Calculated properties

Compound	Space group	measured	Method	Remark	Formation energy from the elements [eV atom⁻¹]
KYbSiS4	P21	-	HSE06+D3	-	-1.5
thallium lead iodide	Cmcm	-	LAK	-	-0.8
Cs₂Sb	Pnma	-	r2SCAN-L	-	-0.6
antimony sulfobromide	Pnma	-	optB88-vdW	-	-0.5
BaLa₂In₂S₇	Pbam	-	r2SCAN+rVV10	-	-1.9
lead sesquioxide	P2₁/c	formation enthalpy = -1.019 eV/atom (298 K)	revPBE+D3	-	-0.9
Gd(NO3)(OH)2	P21	-	BLYP	-	-1.4
Cu3Au-type CrPt₃	-	-	revTPSS	-	-0.3
SmPd₂Al₃	P6/mmm	-	vdW-DF2	-	-0.8
alpha-spodumene (LiAlSi₂O₆)	-	formation enthalpy = -3054 kJ/mol (298.15 K, critical compilation of experimental data)	vdW-DF2	-	-3.0
melonite (nickel ditelluride)	-	formation enthalpy = -21 kcal/mol (298 K)	optB86b-vdW	-	-0.2
K₂PdSe₁₀	Pbam	-	B3LYP	it relaxed far from the starting structure	-0.5
BaCuB₂O₅	C2	-	B3LYP	-	-2.5
NaCl-type uranium nitride	-	formation enthalpy = -70.7 kcal/mol (NaCl type, 298 K)	PBE+D3	-	-1.3
bowieite (rhodium(III) sulfide)	-	formation enthalpy = -243 kJ/mol (orthorhombic, 298 K)	PBE+D3	-	-0.6
Sn2P2S6	Pc	-	PBE+D3	-	-0.4